Computed values

Compound & Symmetry & System & Method & Remark & Result & measured \\
\hline
Zn2HgSeTe2 & I-4m2 & Al substituting for Hg, 1 in 5 & PBEsol & - & theoretical max. energy gap near E_F 0.391 eV; theoretical ε(lowest unoccupied) − ε(highest occupied) 0.000 eV & - \\
AlBP2 & - & Zn substitutional on Al (ZnAl) in a sheet, 1 in every 8 substituted & PBEsol & - & theoretical max. energy gap near E_F 1.320 eV; theoretical ε(lowest unoccupied) − ε(highest occupied) 0.000 eV & - \\
AsCa3Cl3 & No. 221 & - & r2SCAN & - & theoretical max. energy gap near E_F 2.184 eV; theoretical ε(lowest unoccupied) − ε(highest occupied) 2.184 eV & - \\
Cd2S3Zn & No. 156 & As substitutional on S (AsS) (next to 4 Cd), 1 in every 12 substituted & r2SCANh & doubtful & theoretical max. energy gap near E_F 1.031 eV; M_tot per cell 1 μB; largest local spin magnetic moment μ_spin 0.311 μB & - \\
GaInP2 & No. 156 & neutral missing In atom (VIn), supercell size: 36 atoms & HSE06 & doubtful & theoretical max. energy gap near E_F 0.830 eV; M_tot per cell 1 μB; largest local spin magnetic moment μ_spin 0.130 μB & undoped Ga0.5In0.5P (alloy, F-43m): band gap 1.98 eV \\
4H-SiC & P63mc & Sb substituting for Si (site 1 of 2), 1 in 16 & r2SCAN+D3(BJ)-ATM & - & theoretical max. energy gap near E_F 2.513 eV; theoretical ε(lowest unoccupied) − ε(highest occupied) 0.000 eV & undoped SiC (4H, P63mc): band gap 3.1 eV (298 K) \\
Lu2NbO8Ta & No. 3 & - & HSE06@PBE & - & theoretical max. energy gap near E_F 5.628 eV; theoretical ε(lowest unoccupied) − ε(highest occupied) 5.628 eV & - \\
WMoO6 & Pc & neutral W interstitial, 32-atom cell & PBE+rVV10L & - & theoretical max. energy gap near E_F 1.573 eV; theoretical ε(lowest unoccupied) − ε(highest occupied) 0.000 eV & - \\
AlGaN2 & No. 8 & neutral missing Ga atom (VGa) (site 3 of 3), supercell size: 36 atoms & PBE+D3 & - & theoretical max. energy gap near E_F 2.209 eV; theoretical ε(lowest unoccupied) − ε(highest occupied) 0.175 eV & - \\
In2S2Se & No. 9 & Cl substitutional on Se (ClSe), x_Cl = 12.5% & r2SCAN & - & theoretical max. energy gap near E_F 1.776 eV; theoretical ε(lowest unoccupied) − ε(highest occupied) 0.000 eV & - \\
In3NaP4Sr & No. 215 & Pt substitutional on Na (PtNa), 1 in every 4 substituted & HSE06 & - & theoretical max. energy gap near E_F 0.651 eV; theoretical ε(lowest unoccupied) − ε(highest occupied) 0.651 eV; M_tot per cell 1 μB; largest local spin magnetic moment μ_spin 0.214 μB & - \\
Al3B2GaN6 & No. 157 & neutral Ga-on-B antisite (GaB), supercell size: 36 atoms & rSCAN & - & theoretical max. energy gap near E_F 4.376 eV; theoretical ε(lowest unoccupied) − ε(highest occupied) 4.376 eV & - \\
tetragonal NiO6Sr2W & - & - & PBE & doubtful & theoretical max. energy gap near E_F 0.984 eV; theoretical ε(lowest unoccupied) − ε(highest occupied) 0.984 eV & band gap 3.3 eV (powder, UV-vis diffuse reflectance) \\
Li2CdZnF6 & R3 & - & HSE06@PBE & - & theoretical max. energy gap near E_F 6.283 eV; theoretical ε(lowest unoccupied) − ε(highest occupied) 6.283 eV & - \\
orthorhombic Se2Si & - & - & HSE06@PBE & - & theoretical max. energy gap near E_F 2.607 eV; theoretical ε(lowest unoccupied) − ε(highest occupied) 2.607 eV & Se2Si (phase not stated): band gap 2.4 eV \\
fluorite-type Cl2Sr & No. 225 & Ca substitutional on Sr (CaSr), 1 in every 16 substituted & PBEsol & - & theoretical max. energy gap near E_F 5.200 eV; theoretical ε(lowest unoccupied) − ε(highest occupied) 5.200 eV & undoped Cl2Sr (Fm-3m): band gap 7.5 eV (Cl K and L2) \\